| Formula | Space group | System | Functional | Remark | Result | measured |
|---|---|---|---|---|---|---|
| Ti₆Mn₃Al₂Tl | Cmmm | - | PBEsol | without LO-TO splitting | maximum zone-center phonon frequency (no LO-TO splitting) 337 cm⁻¹ | - |
| Na₂TiSe₃ | Imm2 | using the Ag₂TiSe₃ cell parameters | PBEsol | - | wavenumber of the lowest-lying optical phonon at the Brillouin zone centre (negative if imaginary) -35.05 cm⁻¹; average electronic part of the relative permittivity 5.246; n∞ (orientational average) 2.291 | - |
| davemaoite (monocalcium silicate) | Pm3̄m | - | PBEsol | - | cell volume per atom 9.1 A^3/atom | CaSiO3 (P-1): volume = 12.56 Å³/atom (diffraction) |
| Rb₂AuAgTe₂ | C2/m | using the Rb₂AuAgSe₂ cell parameters | PBEsol | - | static k value 8.1 | - |
| CoCuPd₈ | Cmmm | at 9 gigapascals | r2SCAN | - | wavenumber of the lowest-lying optical phonon at the Brillouin zone centre (negative if imaginary) 93.91 cm⁻¹ | - |
| Ag2CdGeS3Se | Cm | - | PBEsol | without LO-TO splitting | maximum zone-center phonon frequency (no LO-TO splitting) 359 cm⁻¹ | - |
| RuAg₄ | R3̄m | - | rMS-RPBEl | - | magnetic moment per atom 0.24 Bohr magnetons per atom | - |
| NbW2AlN4 | P3m1 | - | PBEsol | - | wavenumber of the lowest-lying optical phonon at the Brillouin zone centre (negative if imaginary) 32.49 cm⁻¹ | - |
| In₂AlN₃ | P3m1 | at 5 gigapascals | HSE06 | - | calculated minimum direct band gap 1.511 eV | - |
| laitakarite (Bi₄Se₃) | - | -4.5% axial strain along [11̄00] at fixed cross-section | GFN1-xTB (tight binding) | without LO-TO splitting | maximum zone-center phonon frequency (no LO-TO splitting) 200 cm⁻¹ | - |
| YRu2Ge2 | I4/mmm | - | r2SCAN | - | formation energy -0.71 eV/atom | - |
| Cs₂KRbAu₂P₂ | Pm | at 4 gigapascals | GW (G₀W₀@r²SCAN) | - | calculated Eg 1.47 eV | - |
| MgLaCu₂ | Fm3̄m | +3.6% (111) biaxial strain | HSE12s | without LO-TO splitting | maximum zone-center phonon frequency (no LO-TO splitting) 226 cm⁻¹ | - |
| NbP₂ (niobium diphosphide) | Immm | - | r2SCAN | - | cell volume per atom 16.3 A^3/atom | - |
| BiNbO₄ (bismuth orthoniobate) | Cmc2₁ | -1% (001) biaxial strain | HSE06 | - | calculated minimum direct band gap 3.947 eV | unstrained BiNbO4 (P-1): band gap = 3.36 eV (powder, diffuse reflectance) |
| CaLaAgSe₃ | P2₁/m | - | HISS+SOC | - | calculated Eg 2.04 eV | - |